{"formula": "HfN4Zr5", "sg": "C2/m, no. 12", "case": "boron at an interstitial site (B_i)", "xc": "DFT-r2SCAN", "binding energy of an extra boron atom to the host lattice [eV]": 1.79, "ΔV_rel(B_i) [Å^3]": 5.6, "change in total magnetic moment of the cell on adding one B atom [μB]": 0.00}
{"formula": "ZrGeO4", "sg": "I41/a", "xc": "PBE0", "mean atomic volume [Å³/atom]": 10.4, "measured": "volume = 10.41 Å³/atom (diffraction)"}
{"formula": "face-centered cubic Hf", "case": "no spin", "xc": "DFT-r2SCAN", "formation energy per atom [eV atom⁻¹]": 0.09}
{"formula": "AuZn5", "sg": "P-62m, no. 189", "xc": "DFT-r2SCAN", "formation energy per atom [eV atom⁻¹]": -0.12}
{"formula": "Ga2GeTe2", "sg": "P3m1, no. 156", "xc": "r2SCAN+D4", "mean atomic volume [Å³/atom]": 28.9}
{"formula": "N4Sr4Ti", "sg": "P-1, no. 2", "xc": "DFT-r2SCAN", "density [g cm⁻³]": 4.56, "energy relative to competing phases [meV/atom]": -9, "atomization energy per atom [eV atom⁻¹]": 4.59}
{"formula": "Zr3AlO", "sg": "Cmcm", "case": "(131) surface", "xc": "r2SCAN+rVV10", "surface formation energy [J m⁻²]": 2.05}
{"formula": "Zn8Ge4Si4SbP15", "sg": "P1", "case": "(1-10) surface", "xc": "DFT-r2SCAN", "remark": "may be polar", "surface formation energy [J m⁻²]": 0.98}